Calculated properties

SnSc2Te4 [I-4m2]
functional: rev-vdW-DF2
E_f: -0.86 eV/atom

Pt2Si3 [P63/mmc], at 8 GPa
functional: r²SCAN
DOS within ~0.2 eV of EF: 0.234 states/eV per atom

tetragonal Ba2MnZn2As2O2 [#139], FM ordering
functional: PBEsol+SOC
calculated energy band gap: 0.00 eV

tetragonal Bi2O2Se [#139]
functional: vdW-DF-cx
E_f: -1.08 eV/atom
experimental value: formation enthalpy -438 kJ/mol, or -0.907 eV per atom (give or take 0.035, at 298 K, from decomposition pressures)

trigonal WMo2TiSe8 [#156]
functional: HSE06+D3(BJ)
E_f: -0.81 eV/atom

monoclinic Ca4SbBr5 [#12], -1.5% axial strain in the [010] direction
functional: r²SCAN
calculated smallest valence-to-conduction band gap at the same k-point: 1.564 eV

monoclinic K2Cd2STeSe [#8], +1.5% biaxial strain parallel to (001), zero out-of-plane strain
functional: PBE0
calculated smallest valence-to-conduction band gap at the same k-point: 2.815 eV

trigonal La3Y2LuO9 [#156], under biaxial strain of -0.75% in the (10-10) plane
functional: HSE12s
calculated energy band gap: 5.16 eV

triclinic C11H15CuCl2N2O2 [#1], at 4 gigapascals
functional: DD-PBE0
calculated smallest valence-to-conduction band gap at the same k-point: 2.194 eV

tetragonal MnFeSe2 [#115]
functional: TM
DOS within ~0.2 eV of EF: 0.489 states/eV per atom
mean Fermi velocity ⟨vF⟩: 3.504 10⁵ m/s
spin polarisation of the electronic states near the Fermi level: 35.10 %
maximum spin magnetic moment on a single atom: 2.178 μB

tetragonal TiTa4Fe5 [#123], under biaxial strain of -1.2% in the (001) plane
functional: EAM (force field)
E(ε) − E(0): 1.105 meV atom⁻¹
⟨σ∥⟩ (tension positive): -1.004 GPa

rhombohedral Hf2Ti2Cr3N7 [#160]
functional: r²SCAN
remark: doubtful
DOS within ~0.4 eV of EF: 0.274 states/eV per atom
spin polarisation of the electronic states near the Fermi level: -33.70 %
maximum spin magnetic moment on a single atom: 2.461 μB

La4Ag2CdGa [R-3m]
functional: PET-OMat-S (machine-learned potential)
Hill-averaged shear modulus GH: 13.51 GPa
modulus of elasticity (Hill average): 37.03 GPa
C11: 72.15 GPa
C12: 40.03 GPa
C13: 30.76 GPa
C33: 81.13 GPa

CHBr3 [P63], at 8 GPa
functional: rVV10
average electron effective mass: 0.69 m₀

hexagonal Cr6CoNi [#187]
functional: r²SCAN
DOS within ~0.2 eV of EF: 1.163 states/eV per atom

rhombohedral Cd3Zn2Se3Te2 [#160]
functional: GGA-PBEsol
DOS within ~0.2 eV of EF: 0.288 states/eV per atom